Computed values

1. Gd1 I1 O1 (Pmmn, #59): r2SCAN+rVV10 magnetic moment 0.00 μB per atom
2. As2 Sn2 Sr1 (R3̄m, #166): r2SCAN+rVV10 magnetic moment 0.00 μB per atom
3. Pd2 Ru1 (P3̄m1, #164): LDA magnetic moment 0.00 μB per atom
4. Cr1 F1 O3 V1 (Amm2, #38): r2SCAN+U magnetic moment 0.67 μB per atom
5. Li1 O6 Ta1 W1 (Cmm2, #35): r²SCAN magnetic moment 0.00 μB per atom
6. K2HfF6 (Cccm): r²SCAN magnetic moment 0.00 μB per atom
7. B3 Ir2 La1 (P6/mmm, #191): r²SCAN magnetic moment 0.00 μB per atom
8. Ba1 O3 Ru1 (Cmcm, #63): r2SCAN+rVV10 magnetic moment 0.00 μB per atom; vs measured: Ba1 O3 Ru1 (3C cubic perovskite, Pm-3m): saturation moment per atom 0.16 μB
9. Cl7 K2 Ta1 (C2/c, #15): r2SCAN+rVV10 magnetic moment 0.00 μB per atom
10. PbCr2O8 (P-3m1): r2SCAN+rVV10 magnetic moment 0.00 μB per atom
11. tetragonal PdO (P42/mmc): r²SCAN magnetic moment 0.00 μB per atom
12. Fe1 Fr1 Mo2 O8 (Pnma, #62): r2SCAN+U (remark: the magnetic order is undecided) magnetic moment 0.00 μB per atom
13. Pd3BrCl5 (P1): r2SCAN+rVV10 magnetic moment 0.00 μB per atom
14. Be1 Lu1 Pt1 (P6₃/mmc, #194): r²SCAN magnetic moment 0.00 μB per atom
15. Au2 Ho6 Os1 (P6̄2m, #189): r²SCAN (remark: 4f moments left out) magnetic moment 0.00 μB per atom
16. Fe1 Ni1 O6 Sr2 (P4/mmm, #123): r²SCAN magnetic moment 0.40 μB per atom; vs measured: SrFe0.5Ni0.5O3 (alloy, Pm-3m): saturation moment per atom 0.36 μB (5 K, SQUID magnetometry)